Computed values

Crystal; Symmetry; System; experimental value; Theory; Remark; Result
La10Bi8O27; No. 1; -; -; r²SCAN; -; volume 18.2 Å³/atom
Cu4MnSe4; No. 215; temperature: 300; -; r²SCAN; -; "share of the heat-carrying phonons' scattering that is by four-phonon collisions at 300 K by the Boltzmann equation in r2SCAN 14.6 %; free path beyond which half of the heat is carried at 300 K by the Boltzmann equation in r2SCAN 107.6 nm"
black phosphorus (P); No. 64; -; bulk modulus 30.4 GPa (black, 298 K, isothermal); r²SCAN; -; bulk modulus 29 GPa
SrPbO2; No. 11; -; -; r2SCAN+rVV10; -; volume 19.3 Å³/atom
Li2AgGa2; No. 166; -; -; r2SCAN with the coupling to phonons; -; Sommerfeld coefficient γ in r2SCAN, with any correction for spin-orbit coupling 3.57 mJ/(mol K²)
Hf3AlC2 MAX phase; -; -; -; r²SCAN; -; bulk modulus 165 GPa
InAsTe3; P21/c; -; -; HSE; -; formation energy -0.09 eV/atom
ZnGaAsS; No. 160; -; -; r2SCANh; -; "electronic permittivity 7.50; lowest optical vibration at Γ 69 cm⁻¹; highest vibration at Γ, with the longitudinal shift 357 cm⁻¹"
ordered Mg0.5Cd0.5Te; No. 160; -; -; r²SCAN; -; magnetic moment 0.00 μB/atom
CaZn2As2; No. 164; (10-11) face; -; r2SCAN+rVV10; -; surface energy 0.62 J/m2
CuMnVO4; No. 63; -; -; an independent-particle absorption spectrum (r2SCAN+U); -; limiting solar efficiency of a film 100 nm thick 18.9 %
Sr6YSc(BO3)6; No. 148; -; -; r²SCAN; -; calculated least direct gap 5.30 eV
CuBTeSe; No. 9; -; -; HSE; -; "lattice thermal conductivity along a at 300 K by the Boltzmann equation in HSE06 6.89 W/(m K); lattice thermal conductivity along b at 300 K by the Boltzmann equation in HSE06 6.95 W/(m K); lattice thermal conductivity along c at 300 K by the Boltzmann equation in HSE06 7.18 W/(m K); free path beyond which half of the heat is carried at 300 K by the Boltzmann equation in HSE06 132.3 nm; mean lattice thermal conductivity with one isotope of each element at 300 K by the Boltzmann equation in HSE06 7.40 W/(m K); share of the heat-carrying phonons' scattering that is by four-phonon collisions at 300 K by the Boltzmann equation in HSE06 5.7 %"
marcasite-type NiSb2; -; -; -; r2SCAN, with a core hole; -; "mean Ni 2p3/2 binding energy with a core hole 853.07 eV; range of the Ni 2p3/2 binding energies over the sites 0.00 eV"
smirnite (Bi2O2(TeO3)); -; -; -; r²SCAN; -; bulk modulus 46 GPa
NaScRh2; Fm-3m; -; -; r²SCAN; -; calculated band gap 0.00 eV
Ca3MgSi2O8; No. 26; -; Ca3MgSi2O8 (C2/c): volume 11.76 Å³/atom (293 K, diffraction); r2SCAN+U; -; volume 12.7 Å³/atom
MnVSbO6; No. 14; -; -; r2SCAN+U; -; calculated least direct gap 0.64 eV
Sc4SbS2; No. 12; -; -; r2SCAN+rVV10, for the best-conducting or the mean polarisation; above a zero of ε1 at 0.35 eV that is too damped to count; energy of the lowest plasmon for the best-conducting or the mean polarisation 16.87 eV
In3GaO6; R-3; -; -; HSE; -; calculated least direct gap 3.14 eV
cubic SrMnO3; -; -; -; r2SCAN+U; -; formation energy -2.51 eV/atom
Ti5In2Sb; I4/mmm; -; -; r²SCAN; -; bulk modulus 117 GPa
Sm3CuGeS7; No. 173; -; -; at 0 K, r2SCAN; -; "largest clamped Pockels coefficient r 0.98 pm/V; clamped n³r over the permittivity along the field in the best direction 1.02 pm/V; largest clamped n³r 17.6 pm/V"
Tm2CdIn5; No. 55; (041) face; -; r²SCAN; -; work function 4.01 eV
Sn(SO4)2; No. 15; -; -; r2SCAN+rVV10; -; bulk modulus 17 GPa
Hf3SnC; No. 63; -; -; r²SCAN; -; "shear modulus 83 GPa; Young's modulus 209 GPa"
Mg2Ge2AsP3; No. 5; (310) face; -; r²SCAN; may be polar; surface energy 0.88 J/m2
InGaSe3; P61; -; -; r2SCANh; without LO-TO splitting; highest zone-center phonon 274 cm-1
CsLa2CuSe4; Cmcm; -; -; r²SCAN; -; "shear modulus 22 GPa; Young's modulus 57 GPa"
ScNbRu2; No. 225; -; -; r²SCAN; -; "spin polarisation of the current, negative for the minority spin 0.00 %; lowest plasma frequency of any direction 2.82 eV; highest plasma frequency of any direction 2.82 eV; resistivity times mean free path 40.4 10⁻¹⁶ Ω m²; resistivity times mean free path, along the best axis 40.4 10⁻¹⁶ Ω m²; resistivity times mean free path, along the worst axis 40.4 10⁻¹⁶ Ω m²"
stannite Cu2ZnGeS4; I-42m; -; band gap 2.25 eV (stannite, 300 K, direct); HSE; -; calculated band gap 1.71 eV
BaCdS2; No. 62; -; -; r2SCAN+rVV10; -; formation energy -1.64 eV/atom